| Compound | Symmetry | Case | experiment | Method | Remark | Result |
|---|---|---|---|---|---|---|
| Sn2GeSe6 | - | sheet | - | r2SCAN+D3(BJ) | - | ΔE$_f$ -0.27 eV per atom |
| GeBi$_2$Te$_4$ | R$\bar{3}$m | atomically thin sheet, 1L nanosheet | - | rev-vdW-DF2 | - | cleaving energy 0.33 J m⁻² |
| tungsten sulfide selenide | C2/m | atomically thin sheet, number of layers: 4 | WSeS (alloy, P63/mmc): optical gap = 1.77 eV (1 layer, micro-photoluminescence peak) | PBE+D3(BJ) | - | calculated minimum vertical band gap 1.362 eV |
| B2 AuMg(110) surface | - | 4.6 Å thin film | - | PBEsol | - | average distance from each atom to its closest neighbor 2.789 Å; slab thickness d between the centres of the outermost atoms 2.481 Å; shortest interatomic distance 2.789 Å |
| rhombohedral LaOF | R-3m | - | formation enthalpy = -1211 kJ/mol, or -4.184 eV/atom (powder, 298 K, oxide melt drop solution calorimetry) | PW91 | doubtful: it includes the strain energy of another functional's geometry | ΔE$_f$ -3.95 eV per atom |
| Ga$_2$Ca | - | slab model of the (10$\bar{1}$0) surface, thickness of about 8 Å, with substitution of the outermost Ga by Sn | - | LDA | doubtful | DOS within ~0.2 eV of E$_F$ 0.510 states/eV per atom |
| AlIn$_5$As$_6$ | P3m1 | neutral As-site vacancy (site 3 of 6), 36-atom simulation cell | - | PBEsol0 | doubtful | total spin magnetic moment of the cell 0.997 Bohr magnetons |
| Ge5SiN8 | Pm | C substituting for N (site 2 of 8), 1 in 16 | - | r2SCAN | doubtful | calculated largest energy gap near the Fermi level 1.294 eV |